Simulation summary

Compound & Space group & Case & Theory & Remark & Result & measured \\
\hline
cubic cesium lead fluoride CsPbF$_3$ & Pm$\bar{3}$m & on the lattice of CsCaF3 & PBE & doubtful & m$_h$* (harmonic average over directions) 0.248 m_e & - \\
tetragonal zirconium niobium nitride ZrNbN$_2$ & P4/mmm & - & PBEsol & - & heat of formation -1.57 eV atom⁻¹ & - \\
trigonal scandium aluminum nitride Sc$_2$AlN$_3$ & P$\bar{3}$m1 & - & PET-OMat-S (machine-learned potential) & - & mean atomic volume 10.5 Å³/atom & - \\
orthorhombic Mn-Fe-Pt-Pd compound MnFePtPd & Cmmm & +2% biaxial strain in the (001) plane & PBEsol & - & mean atomic volume 14.2 Å³/atom & - \\
trigonal magnesium zinc oxide MgZn$_3$O$_4$ & P3m1 & -1% uniaxial strain along [0001] & HSE06@PBE & - & calculated minimum direct energy gap 2.904 eV & Mg0.25Zn0.75O (alloy, wurtzite, P63mc): band gap = 3.8 eV (film, 300 K, optical absorption) \\
hexagonal lead strontium tin oxide PbSrSn$_2$O$_6$ & P$\bar{6}$m2 & at 6 GPa & r²SCAN & - & ΔV/V$_0$ -6.268 % & - \\
Bh-ordered CoPt & - & at 4 GPa & PBEsol & - & unit cell dimension a 2.667 Å; length of lattice vector c 4.180 Å; crystallographic density D$_x$ 16.38 g/cm³; mean nearest-neighbor separation 2.596 Å; shortest center-to-vertex distance in the Co coordination polyhedron 2.596 Å; maximum first-shell bond length around cobalt 2.667 Å & CoPt (P4/mmm) at ambient pressure: density = 15.5 g/cm³ (permanent magnet grade) \\
orthorhombic strontium tantalum vanadium oxide Sr$_2$TaVO$_7$ & Cmcm & - & PBE+U & - & unit cell dimension a 3.959 Å; b-axis lattice constant 26.22 Å; length of lattice vector c 5.673 Å & - \\
monoclinic Pt-Ni compound Pt$_3$Ni$_4$ & Cm & spins ferromagnetic & PBE & - & unit cell dimension a 8.356 Å; b-axis lattice constant 3.752 Å; length of lattice vector c 5.913 Å; crystallographic density D$_x$ 14.85 g/cm³; mean nearest-neighbor separation 2.569 Å; interaxial angle β in the conventional cell 98.21 ° & - \\
stannite Cu$_2$MnSnSe$_4$ & I$\bar{4}$2m & +5.4% shear strain between [001] and [100] & SevenNet-0 (machine-learned potential) & - & total energy per atom referenced to zero strain 3.922 meV/atom; shearing stress (τ) 0.955 GPa & - \\
trigonal MoSi$_3$C$_4$ & P3m1 & +3% shear strain between [11-20] and [1-100] & MACE-MPA-0 (machine-learned potential) & - & total energy per atom referenced to zero strain 3.800 meV/atom; shearing stress (τ) 3.682 GPa & - \\
tetragonal zirconium titanium sulfide ZrTiS$_4$ & P$\bar{4}$m2 & - & PBE & - & calculated E$_g$ 0.26 eV & - \\
orthorhombic tin germanide SnGe & I2$_1$2$_1$2$_1$ & -2.4% biaxial strain in the (001) plane, other dimensions held & PET-OMat-S (machine-learned potential) & - & total energy per atom referenced to zero strain 11.60 meV/atom; average in-plane stress (tensile positive) -2.730 GPa & - \\
tetragonal perovskite KNbO$_3$ & - & +2% uniaxial strain along [100], other dimensions held & PET-OMat-S (machine-learned potential) & - & total energy per atom referenced to zero strain 5.022 meV/atom; stress along the uniaxial loading direction (positive for tension) 5.773 GPa & - \\
BiGaO3 & R3c & -0.75% biaxial strain in the (0001) plane & PBEsol & - & mean atomic volume 11.9 Å³/atom & - \\
barium strontium hafnium oxide (BaSrHf₂O₆) & P4/mmm, No. 123 & pressure: 4.5 GPa & PBEsol & - & mean atomic volume 13.9 Å³/atom & - \\
orthorhombic Sr$_2$Zr$_2$OSe$_5$ & Amm2 & - & MACE-MPA-0 (machine-learned potential) & - & heat of formation -1.76 eV atom⁻¹ & - \\
cubic GeTe & Fm-3m & - & PBEsol & - & calculated minimum direct energy gap 0.167 eV & - \\
tetragonal HfGe$_3$O$_8$ & I4/mmm & - & LDA & - & calculated E$_g$ 0.00 eV & - \\
LiBiTeO6 & Imma & +0.5% biaxial strain in the (001) plane & PBEsol & - & total energy per atom referenced to zero strain 0.420 meV/atom; average in-plane stress (tensile positive) 0.863 GPa & - \\
orthorhombic calcium strontium titanium oxide CaSrTi$_2$O$_6$ & Pmm2 & +2.25% uniaxial strain along [100] & PBE+U & - & mean atomic volume 12.3 Å³/atom & - \\
hexagonal mercury telluride HgTe & P6$_3$mc & - & PBEsol & - & lowest zone-center optical phonon frequency (negative if imaginary) 17.02 cm^-1 & - \\
orthorhombic niobium iron boride Nb$_2$FeB$_2$ & Pmc2$_1$ & - & PBE & - & net magnetic moment μ 0.00 Bohr magnetons per atom & - \\
wurtzite AlAs & P6$_3$mc & - & PET-OMat-S (machine-learned potential) & - & mean atomic volume 23.6 Å³/atom & AlAs (F-43m): volume = 22.67 Å³/atom (diffraction) \\
orthorhombic cobalt nickel silicide CoNi$_2$Si$_6$ & Immm & at 5 GPa & r²SCAN & - & maximum first-shell bond length around nickel 2.306 Å; ΔV/V$_0$ -2.527 % & - \\
wurtzite InP & P6$_3$mc & - & MACE-MPA-0 (machine-learned potential) & - & mean atomic volume 26.7 Å³/atom & InP (F-43m): volume = 25.41 Å³/atom (diffraction) \\
hexagonal sodium strontium phosphide NaSrP & P$\bar{6}$2m & - & PBEsol & - & calculated minimum direct energy gap 1.270 eV & - \\
Cs3Ag2Cl5 & P4/mmm & - & PET-MAD-S 1.6 (machine-learned potential) & without LO-TO splitting & highest Γ-point phonon frequency 210 cm^-1 & - \\
PtSnWS6 & P3m1 & - & LDA & doubtful: it includes the strain energy of another functional's geometry & heat of formation -0.51 eV atom⁻¹ & - \\
cubic Mg-Cd compound Mg$_3$Cd & Pm$\bar{3}$m & +0.8% uniaxial strain along [001] & CHGNet 0.3.0 (machine-learned potential) & - & total energy per atom referenced to zero strain 0.055 meV/atom; stress along the uniaxial loading direction (positive for tension) 0.107 GPa & - \\
monoclinic hafnium niobium titanium oxide HfNbTi$_2$O$_8$ & P2 & - & PBEsol & - & heat of formation -3.14 eV atom⁻¹ & - \\
NbSi & Cmmm & - & PET-OMAD-S (machine-learned potential) & - & bulk elastic modulus 171 GPa & - \\